With r2SCAN+D3(BJ), we obtain for a nanosheet of PdP2S6 [C2, monoclinic] (N = 2 layers) an electron affinity of 5.58 eV.
With vdW-DF-C09, we obtain for a nanosheet of TiS2I2 [P-1, triclinic] (1L nanosheet) an electron affinity of 5.04 eV.
With HSE06 hybrid DFT, we obtain for the (100) surface of ScBiO3 [P21/c] (13.0 Å film) an electron affinity of 2.35 eV.
Calculations on a (100)-oriented Fr2TaOCl5 surface [I4mm, tetragonal] (film thickness 10.6 Å) with SOGGA yield an electron affinity of 3.89 eV.
Calculations on the (10-10) surface of Pb3CdS2Se2 [R-3m] (3.6 Å film) with r2SCAN+rVV10 yield an electron affinity of 4.18 eV.
Calculations on a (010)-oriented RuAsSe surface [P2_1/c, monoclinic] (film thickness 9.1 Å) with HISS yield an electron affinity of 4.43 eV.
With GGA-PBEsol, we obtain for a (100)-oriented InAlSe2 surface [C2/c, monoclinic] (film thickness 12.0 Å) an electron affinity of 5.11 eV.
With GGA-PBEsol, we obtain for the (001) surface of Pb7Se6Te [C2/m] (9.6 Å film) an electron affinity of 3.65 eV.
Calculations on a (11-20)-oriented In4GaAsSb4 surface [R3m, rhombohedral] (film thickness 4.5 Å) with HSEsol (remark: doubtful: this k-mesh is coarse for a metal) yield an electron affinity of 3.63 eV.
Calculations on a nanosheet of germanium selenide (GeSe) [R-3m, rhombohedral] (N = 4 layers) with DFT-LDA yield an electron affinity of 4.21 eV. In the lab, GeSe (Pnma) shows an electron affinity of 4.27 eV (ionisation energy less the band gap).
Calculations on the (100) surface of Bi2O2Se [C2/c] (4.1 Å film) with r2SCAN+D4 yield an electron affinity of 2.60 eV.
With GGA-PBEsol, we obtain for the (001) surface plane of LuAP (LuAP) (film thickness 5.1 Å) an electron affinity of 2.33 eV.
With HISS, we obtain for the (010) surface plane of calcium peroxide (CaO2) [C2/c, monoclinic] (film thickness 8.9 Å) an electron affinity of 1.04 eV.
Calculations on a sheet of Cu2ZrS3 [P21/m] (2 layers) with r2SCAN+D3(BJ) (remark: doubtful: the cells may differ in a second way, such as a distortion that only some of them made, so their differences needn't come from the stated change) yield an electron affinity of 4.55 eV.
With DFT-LDA, we obtain for a (11-20)-oriented Ra2AsI surface [R-3m, rhombohedral] (film thickness 9.8 Å) an electron affinity of 2.56 eV.
With GGA-PBEsol, we obtain for a (100)-oriented Fr2PtH2 surface [I4/mmm, tetragonal] (film thickness 8.8 Å) an electron affinity of 1.66 eV.
With r2SCAN+D3(BJ), we obtain for a nanosheet of vanadyl phosphate (VPO5) [P4/nmm, tetragonal] (1L nanosheet) an electron affinity of 6.07 eV.
Calculations on a (110)-oriented Rb3TaSe2Po2 surface [Fmm2, orthorhombic] (film thickness 17.0 Å) with HSE12 yield an electron affinity of 2.81 eV.
With revTPSS, we obtain for a (010)-oriented Bi3InTe6 surface [Cmc2_1, orthorhombic] (film thickness 7.6 Å) an electron affinity of 4.26 eV.
Calculations on a nanosheet of Hf2ZrSn2S10 [Cm, monoclinic] (N = 2 layers) with r2SCAN+D3(BJ) yield an electron affinity of 5.77 eV.
With GGA-PBEsol, we obtain for a (100)-oriented FrPbBi surface [Imm2, orthorhombic] (film thickness 10.3 Å) an electron affinity of 2.82 eV.
With r2SCAN meta-GGA, we obtain for the (100) surface of Cs2CdAsH [P21/m] (21.7 Å film) an electron affinity of 0.58 eV.
With r2SCAN+rVV10+SOC, we obtain for a nanosheet of MoReS4 [Cm, monoclinic] (1L nanosheet) an electron affinity of 4.55 eV.
Calculations on a (100)-oriented Cd2ZnSeTe2 surface [I-4m2, tetragonal] (film thickness 6.6 Å) with TASK yield an electron affinity of 2.93 eV.